First-principles data

| crystal | symmetry | case | theory | remark | highest Γ-point phonon frequency [cm⁻¹] | experimental value |
|---|---|---|---|---|---|---|
| ordered Mg<sub>0.4</sub>Hg<sub>0.2</sub>Zn<sub>0.4</sub>S | #160 | - | HSE06 | without LO-TO splitting | 392 | - |
| La4BiAsSb2 | P2/m | - | PET-OMAD-S (machine-learned potential) | without LO-TO splitting | 145 | - |
| TiPt6Pd | P4/mmm | - | PBEsol | without LO-TO splitting | 205 | - |
| tetragonal perovskite potassium metaniobate | - | [001] axis strained uniaxially by -3% | LDA | doubtful; without LO-TO splitting | 581 | unstrained KNbO3 (orthorhombic perovskite, Amm2): highest zone-centre phonon = 600 cm⁻¹ (ceramic, 300 K, Raman) |
| Al<sub>2</sub>Ga<sub>4</sub>InP<sub>7</sub> | #160 | - | r2SCAN | without LO-TO splitting | 473 | - |
| Co<sub>3</sub>S<sub>4</sub>V | #215 | - | LDA | without LO-TO splitting | 488 | - |
| AgAuCa<sub>6</sub>In<sub>4</sub> | #139 | - | PBEsol | without LO-TO splitting | 197 | - |
| CF<sub>2</sub>N<sub>2</sub>Sr<sub>2</sub> | #164 | [1-100] axis strained uniaxially by +1% | HSE06 | without LO-TO splitting | 2149 | - |
| ordered Hf<sub>0.5</sub>Zr<sub>1.5</sub>CN | #65 | - | PET-OMAD-S (machine-learned potential) | without LO-TO splitting | 658 | - |
| ordered NaAlS<sub>0.5</sub>Se<sub>1.5</sub> | #5 | at the lattice parameters of Ag<sub>2</sub>Al<sub>2</sub>SSe<sub>3</sub> | PBEsol | without LO-TO splitting | 456 | - |
| YPt2B2C | I4/mmm | - | PBEsol | without LO-TO splitting | 1367 | - |
| 1T-vanadium(IV) telluride | #164 | shear strain of +2.25% between the [1-100] and [11-20] directions | r²SCAN+D3(BJ) | without LO-TO splitting | 266 | - |
| CaZn2Ga4 | I4/mmm | - | PBEsol | without LO-TO splitting | 301 | - |
| Ag<sub>2</sub>PdY<sub>3</sub> | #123 | - | r2SCAN | without LO-TO splitting | 161 | - |
| Hg<sub>2</sub>MgS<sub>4</sub>Sn | #121 | - | PET-OMAD-S (machine-learned potential) | without LO-TO splitting | 325 | - |
| Hf<sub>3</sub>O<sub>8</sub>Si | #121 | at the lattice parameters of Hf<sub>3</sub>GeO<sub>8</sub> | PET-OMAD-S (machine-learned potential) | without LO-TO splitting | 808 | - |
| Fe2Co2PtNi | P4/mmm | - | r2SCAN | without LO-TO splitting | 278 | - |
| calcium metastannate | #161 | - | SevenNet-0+D3(BJ) (machine-learned potential) | without LO-TO splitting | 711 | - |
| BaCoLa<sub>2</sub> | #160 | - | MACE-MPA-0 (machine-learned potential) | without LO-TO splitting | 132 | - |
| Ba<sub>2</sub>CsF<sub>5</sub> | #139 | - | WC | without LO-TO splitting | 341 | - |
| ordered Zn<sub>0.6</sub>Mg<sub>0.4</sub>S<sub>0.2</sub>Te<sub>0.8</sub> | #160 | - | PBEsol | without LO-TO splitting | 365 | - |
| strontium pyroantimonate | #74 | - | HSE06 | without LO-TO splitting | 793 | - |
| Mg2BrI3 | Pm | -3% uniaxial strain along [010] | HSE06+D3 | without LO-TO splitting | 283 | - |
| ordered Hg<sub>0.5</sub>Zn<sub>0.5</sub>S | #160 | - | MACE-MPA-0 (machine-learned potential) | without LO-TO splitting | 306 | - |